monoclinic Zr₆MoTi₂N₃ in C2/m, uniaxial strain ∥ [010]: -1%; r²SCAN (remark: without LO-TO splitting); highest-frequency Γ mode without LO–TO splitting: 680 cm^-1
trigonal Ag₃RbTe₂ in P3̄m1, -0.8% biaxial strain parallel to (0001); r2SCAN+D4; softest optical mode frequency at q = 0 (negative if unstable): 29.73 cm^-1; ⟨ε∞⟩: 5.383; polarization-averaged long-wavelength refractive index: 2.320; signed birefringence (nε − nω): -0.136
rhombohedral Zn₂PdBa in R3̄m, under biaxial strain of +3.6% in the (0001) plane, other dimensions fixed; HSE; calculated energy band gap: 0.00 eV
trigonal Ti₂HfBa₃O₉ in P3̄m1; HSE; calculated energy band gap: 3.71 eV
cubic AlSc₃N in Pm3̄m; WC; electronic density of states near the Fermi level (within about 0.2 eV): 0.476 states/eV per atom
tetragonal W₂SrBaO₈ in I4̄m2; HSE (remark: without LO-TO splitting); highest-frequency Γ mode without LO–TO splitting: 990 cm^-1
rhombohedral Bi₃SbSe₂Te₄ in R3m, uniaxial strain ∥ [11̄00]: +1.5%; r2SCAN+D3(BJ); unit-cell parameter a: 4.328 Å; cell parameter along the c axis: 60.43 Å; density: 7.267 g/cm3; mean distance to the closest neighbouring atom: 3.001 Å; minimum first-shell distance around Bi: 2.886 Å; first-shell Bi bond distance (max.): 3.274 Å
monoclinic ZnCu₂SiS₃Se in Cm; PET-MAD-S 1.6+D3(BJ) (machine-learned potential) (remark: without LO-TO splitting); highest-frequency Γ mode without LO–TO splitting: 477 cm^-1
hexagonal close-packed Sr; r²SCAN; bulk modulus K: 12 GPa [expt.: Sr (Fm-3m): bulk modulus 11.61 GPa]
trigonal GaPbTlF₆ in P3; PET-MAD-S 1.6 (machine-learned potential); V/N: 15.6 Å³/atom
double antiperovskite Li₆OSI₂; r²SCAN; V/N: 17.1 Å³/atom
cubic Cu₃V in Pm3̄m; SevenNet-l3i5 (machine-learned potential); shear modulus (VRH average): 56.27 GPa; E_Hill: 151.2 GPa; c11: 200.5 GPa; c12: 140.8 GPa; c44: 85.87 GPa; Poisson's ratio νH in the Hill approximation: 0.343
tetragonal ScY₂AgC in P4/mmm; WC; electronic density of states near the Fermi level (within about 0.2 eV): 1.088 states/eV per atom
tetragonal HfSn₂O₄ in P4₂/mbc; GGA-PBEsol (remark: without LO-TO splitting); highest-frequency Γ mode without LO–TO splitting: 645 cm^-1
trigonal Ba₂H₃I in P3̄m1; DFT-LDA (remark: without LO-TO splitting); highest-frequency Γ mode without LO–TO splitting: 900 cm^-1
cubic MgO in Fm3̄m, uniaxial strain ∥ [111]: +2.25%; HSE; calculated minimum vertical band gap: 6.375 eV [expt.: unstrained MgO (Fm-3m): band gap 7.8 eV]
trigonal RhSrNaF₆ in P312; HSE; calculated energy band gap: 4.68 eV
monoclinic NbTaSn₂O₇ in Cm, uniaxial strain ∥ [001]: +3%; GGA-PBEsol; V/N: 14.0 Å³/atom
monoclinic Be₂CsCl₅ in C2; r²SCAN; bulk modulus K: 14 GPa
HfIn2Ga in I-4m2, on the lattice of HfIn2Al; HSE; softest optical mode frequency at q = 0 (negative if unstable): 58.66 cm^-1
cubic Si₃N₄, +3% biaxial strain parallel to (111); AM05; calculated minimum vertical band gap: 2.550 eV [expt.: unstrained Si3N4 (γ, spinel, Fd-3m): band gap 5.05 eV (direct)]
rhombohedral ZrMgF₆ in R3̄; r²SCAN; formation energy from the elements: -3.97 eV atom⁻¹
wurtzite BeO in P6₃mc, uniaxial strain ∥ [0001]: -2.25%; Tersoff (force field); V/N: 7.3 Å³/atom [expt.: unstrained BeO (P63mc): volume 6.90 Å³/atom (diffraction)]
monoclinic NaK₃CsH₅ in Cm; GGA-PBEsol; ⟨ε∞⟩: 3.067; polarization-averaged long-wavelength refractive index: 1.751
CrMo2Os6Si3 in Immm, on the lattice of CrMo2Fe6Si3; GGA-PBEsol (remark: without LO-TO splitting); highest-frequency Γ mode without LO–TO splitting: 487 cm^-1
monoclinic PtTi in P2₁/m; HSE; formation energy from the elements: -1.05 eV atom⁻¹
orthorhombic InSc₂N₃ in Immm, 10 GPa; B3PW91; calculated energy band gap: 2.55 eV
tetragonal GaZn₃Ba in I4mm; PET-OMAD-S (machine-learned potential); V/N: 21.2 Å³/atom
orthorhombic Hf₂MgCaO₆ in Imm2; MACE-MPA-0 (machine-learned potential); bulk modulus K: 169 GPa
monoclinic In₄PN₃ in Cm; PET-MAD-S 1.6 (machine-learned potential); V/N: 17.8 Å³/atom
Pb3SnS4 in Amm2, +0.8% biaxial strain in the (001) plane; r2SCAN+rVV10 (remark: without LO-TO splitting); highest-frequency Γ mode without LO–TO splitting: 266 cm^-1
tetragonal GaMnIr₂ in P4/mmm; optB86b-vdW; formation energy from the elements: -0.27 eV atom⁻¹